First-principles data

| crystal | space group | case | experimental value | theory | remark | magnetic moment [μB/atom] |
|---|---|---|---|---|---|---|
| Gd3Ga5O12 | Ia-3d | - | - | r²SCAN | - | 1.05 |
| CrGa | P2_1 | - | - | r²SCAN | - | 0.00 |
| Cr3Au | Pm-3n | on the lattice of V3Au | - | HSE06 | - | 2.23 |
| Hf2Ti2Cr3N7 | R3m | at 3 GPa | - | TM | - | 0.43 |
| D019 Fe3Ge | P6_3/mmc | under uniaxial strain of +2.4% in the [0001] direction, other dimensions fixed | unstrained Fe3Ge (Ni3Sn type, P63/mmc): saturation moment per atom 1.43 μB | r2SCAN-L | - | 1.67 |
| LaMnSi2 | Cmcm | - | saturation moment per atom 0.45 μB (powder, 4.2 K, magnetisation extrapolated to infinite field) | PBEsol+SOC | - | 0.46 |
| EuAuTeF | P4/nmm | - | - | r²SCAN | - | 1.75 |
| Ba6N6ORe2 | R-3 | biaxial ε∥ = +0.8%, (0001) plane | - | PBEsol | doubtful | 0.06 |
| FeTe (iron telluride) | Fm-3m | - | - | PBEsol | not the ground state; doubtful | 1.40 |
| MnPt2PdCo2 | P4mm | - | - | HSEsol | - | 1.48 |
| Fe4InTi | F-43m | biaxial ε∥ = +1.6%, (111) plane | - | WC | doubtful | 1.06 |
| Pb2FeTaO6 (lead iron tantalate) | P4/mmm | - | - | TPSS | not the ground state | 0.43 |
| Co3Si | Fm-3m | - | - | WC | - | 0.93 |
| S2Se4V2W | P3m1 | - | - | LDA | - | 0.18 |
| As2FeY6 | P-62m | - | - | HSE12 | - | 0.11 |
| MnNbNi2 | I4/mmm | 120° spiral spin structure | - | rVV10 | - | 0.00 |